Formula & Space group & System & Functional & Remark & Result & expt. \\
\hline
C12H12Br4CuN2 & P-1 & at 8 GPa & r²SCAN+D3(BJ) & - & unit cell dimension a 5.985 Å; lattice constant b 7.292 Å; lattice constant c 7.711 Å; density ρ 3.197 g/cc; avg. NN distance r$_{NN}$ 1.298 Å; minimum first-shell coordination distance d$_{min}$ of Cu 2.367 Å & C12H12Br4CuN2 (P-1): a = 6.244, b = 7.459, c = 9.59 Å (single crystal, 120 K, single-crystal X-ray diffraction, on the paper's own axes) \\
Pd5Cu3 & P4/mmm & - & r2SCAN meta-GGA & - & unit cell dimension a 2.742 Å; lattice constant c 14.56 Å; density ρ 10.96 g/cc; avg. NN distance r$_{NN}$ 2.615 Å; minimum first-shell coordination distance d$_{min}$ of Pd 2.614 Å; maximum first-shell Pd–neighbour separation r$_{max}$ 2.796 Å & - \\
ZrNiAs & Cmcm & - & r²SCAN+D3(BJ) & - & unit cell dimension a 3.615 Å; lattice constant b 14.02 Å; lattice constant c 3.932 Å; density ρ 7.497 g/cc; avg. NN distance r$_{NN}$ 2.390 Å; minimum first-shell coordination distance d$_{min}$ of As 2.220 Å & - \\
In$_{2}$NSc$_{6}$ & Fm$\bar{3}$m, cubic & - & r2SCAN meta-GGA & - & unit cell dimension a 9.015 Å; density ρ 4.655 g/cc; avg. NN distance r$_{NN}$ 2.421 Å; minimum first-shell coordination distance d$_{min}$ of Sc 2.202 Å; maximum first-shell Sc–neighbour separation r$_{max}$ 2.202 Å & - \\
Sr3Cu2Fe2O5S2 & I4/mmm & +2% biaxial strain in the (001) plane & r2SCAN meta-GGA & - & unit cell dimension a 3.991 Å; lattice constant c 25.96 Å; density ρ 5.186 g/cc; avg. NN distance r$_{NN}$ 2.232 Å; minimum first-shell coordination distance d$_{min}$ of Cu 2.411 Å; maximum first-shell Cu–neighbour separation r$_{max}$ 2.411 Å & - \\
Ca$_{4}$N$_{4}$Ti & P$\bar{1}$, triclinic & -3% axial strain in the [001] direction & r2SCAN meta-GGA & - & unit cell dimension a 6.010 Å; lattice constant b 6.092 Å; lattice constant c 8.705 Å; density ρ 3.119 g/cc; avg. NN distance r$_{NN}$ 2.142 Å; minimum first-shell coordination distance d$_{min}$ of Ti 1.930 Å & Ca4N4Ti (P-1): a = 5.976, b = 6.013, c = 8.988 Å (crystal structure determination, on the paper's own axes) \\
Cd$_{6}$S$_{2}$Se$_{5}$Zn & R3m, rhombohedral & biaxially strained by -3.6% in the (0001) plane & r2SCAN meta-GGA & - & unit cell dimension a 4.082 Å; lattice constant c 75.26 Å; density ρ 5.498 g/cc; avg. NN distance r$_{NN}$ 2.539 Å; minimum first-shell coordination distance d$_{min}$ of Se 2.436 Å; maximum first-shell Se–neighbour separation r$_{max}$ 2.635 Å & - \\
MoO$_{8}$WZr & Cm, monoclinic & +1.5% axial strain in the [010] direction & GGA-PBEsol & - & unit cell dimension a 9.665 Å; lattice constant b 6.109 Å; lattice constant c 6.242 Å; density ρ 4.546 g/cc; avg. NN distance r$_{NN}$ 1.812 Å; minimum first-shell coordination distance d$_{min}$ of O 1.760 Å & - \\
Co$_{2}$FeIn$_{2}$Ir$_{2}$Mn & P$\bar{4}$m2, tetragonal & P$\bar{4}$m2-ordered, unlike-pair fraction 67% & r2SCAN meta-GGA & - & unit cell dimension a 4.298 Å; lattice constant c 6.348 Å; density ρ 11.94 g/cc; avg. NN distance r$_{NN}$ 2.660 Å & - \\
NbSn3S3Se5 & P3m1 & at 1 GPa & r²SCAN+D3(BJ) & - & unit cell dimension a 3.598 Å; lattice constant c 24.54 Å; density ρ 5.676 g/cc; avg. NN distance r$_{NN}$ 2.649 Å; avg. NN distance at the Sn site (6 neighbors) 2.661 Å & - \\
CGe$_{4}$Sn & Cm, monoclinic & - & r2SCAN meta-GGA & - & unit cell dimension a 12.82 Å; lattice constant b 3.823 Å; lattice constant c 5.494 Å; density ρ 5.725 g/cc; avg. NN distance r$_{NN}$ 2.208 Å; interaxial angle β in the conventional cell 114.8 ° & - \\
beta-CrO$_{4}$P & - & ferromagnetic (001) sheets with alternating magnetization & GGA-PBEsol & - & unit cell dimension a 5.186 Å; lattice constant b 7.811 Å; lattice constant c 6.030 Å; density ρ 3.997 g/cc; avg. NN distance r$_{NN}$ 1.607 Å & CrO4P (Cmcm): a = 5.165, b = 7.75, c = 6.131 Å (on the paper's own axes) \\
CoFeNd$_{2}$O$_{6}$ & P4/mmm, tetragonal & P = 5 GPa & GGA-PBEsol & - & unit cell dimension a 3.734 Å; lattice constant c 7.376 Å; density ρ 8.060 g/cc; avg. NN distance r$_{NN}$ 2.000 Å; minimum first-shell coordination distance d$_{min}$ of Fe 1.854 Å; maximum first-shell Fe–neighbour separation r$_{max}$ 1.867 Å & - \\
Ni$_{6}$SnSr$_{2}$ & C2/m, monoclinic & - & r2SCAN meta-GGA & doubtful & unit cell dimension a 9.549 Å; lattice constant c 5.879 Å & - \\
HfZrCu2Ga2 & P-6m2 & P-6m2 order with 50% unlike pairs & r2SCAN meta-GGA & - & unit cell dimension a 4.195 Å; lattice constant c 12.78 Å; density ρ 9.146 g/cc; avg. NN distance r$_{NN}$ 2.571 Å & - \\
Cu2ZnGeSTe3 & Cm & -2.4% biaxial strain in the (001) plane & r2SCAN meta-GGA & - & unit cell dimension a 8.032 Å; lattice constant b 8.104 Å; lattice constant c 7.163 Å; density ρ 5.813 g/cc; avg. NN distance r$_{NN}$ 2.389 Å; minimum first-shell coordination distance d$_{min}$ of Cu 2.258 Å & - \\
NiSc$_{5}$ & C2/m, monoclinic & P = 4 GPa & r2SCAN meta-GGA & - & unit cell dimension a 10.90 Å; lattice constant b 3.274 Å; lattice constant c 7.457 Å; density ρ 3.812 g/cc; avg. NN distance r$_{NN}$ 2.754 Å; minimum first-shell coordination distance d$_{min}$ of Sc 2.620 Å & - \\
ordered Sr$_{0.5}$Ca$_{0.5}$Y$_{2}$O$_{4}$ & Amm2, orthorhombic & biaxially strained by -2.4% in the (001) plane & r2SCAN meta-GGA & - & unit cell dimension a 10.74 Å; lattice constant b 3.253 Å; lattice constant c 11.26 Å; density ρ 5.162 g/cc; avg. NN distance r$_{NN}$ 2.249 Å; minimum first-shell coordination distance d$_{min}$ of Ca 2.298 Å & - \\
CoPu$_{2}$ & P$\bar{6}$2m, hexagonal & - & GGA-PBEsol & - & unit cell dimension a 6.933 Å; lattice constant c 4.170 Å; density ρ 15.70 g/cc; avg. NN distance r$_{NN}$ 2.682 Å; minimum first-shell coordination distance d$_{min}$ of Pu 2.578 Å; maximum first-shell Pu–neighbour separation r$_{max}$ 3.642 Å & a = 7.763, c = 3.648 Å (X-ray diffraction), density 14 g/cm³ (Fe2P type, X-ray) \\
Ga$_{3}$Zn & P4/mmm, tetragonal & - & r2SCAN meta-GGA & - & unit cell dimension a 2.751 Å; lattice constant c 8.940 Å; density ρ 6.737 g/cc; avg. NN distance r$_{NN}$ 2.751 Å; minimum first-shell coordination distance d$_{min}$ of Zn 2.751 Å; maximum first-shell Zn–neighbour separation r$_{max}$ 2.850 Å & - \\
Se$_{2}$Si & P$\bar{3}$m1, trigonal & biaxially strained by +0.75% in the (0001) plane & HSE06+D3 & - & unit cell dimension a 3.484 Å; lattice constant c 6.234 Å; density ρ 4.714 g/cc; avg. NN distance r$_{NN}$ 2.453 Å; minimum first-shell coordination distance d$_{min}$ of Se 2.453 Å; maximum first-shell Se–neighbour separation r$_{max}$ 2.453 Å & unstrained Se2Si (phase not stated): density 3.665 g/cm³ \\
ordered CdSnAs$_{0.5}$Sb$_{1.5}$ & C2, monoclinic & biaxially strained by -0.75% in the (100) plane & r2SCAN meta-GGA & - & unit cell dimension a 14.28 Å; lattice constant b 6.437 Å; lattice constant c 6.405 Å; density ρ 5.666 g/cc; avg. NN distance r$_{NN}$ 2.717 Å; minimum first-shell coordination distance d$_{min}$ of As 2.652 Å & - \\
AgAl$_{3}$Mn$_{2}$ & P4/mmm, tetragonal & -4.5% axial strain in the [001] direction & GGA-PBEsol & - & unit cell dimension a 2.820 Å; lattice constant c 10.21 Å; density ρ 6.105 g/cc; avg. NN distance r$_{NN}$ 2.573 Å; minimum first-shell coordination distance d$_{min}$ of Mn 2.520 Å; maximum first-shell Mn–neighbour separation r$_{max}$ 2.820 Å & - \\
CoNiSi$_{2}$V$_{2}$ & P$\bar{4}$m2, tetragonal & biaxially strained by -1% in the (001) plane & GGA-PBEsol & - & unit cell dimension a 3.779 Å; lattice constant c 5.450 Å; density ρ 5.882 g/cc; avg. NN distance r$_{NN}$ 2.312 Å; minimum first-shell coordination distance d$_{min}$ of Co 2.302 Å; maximum first-shell Co–neighbour separation r$_{max}$ 2.337 Å & - \\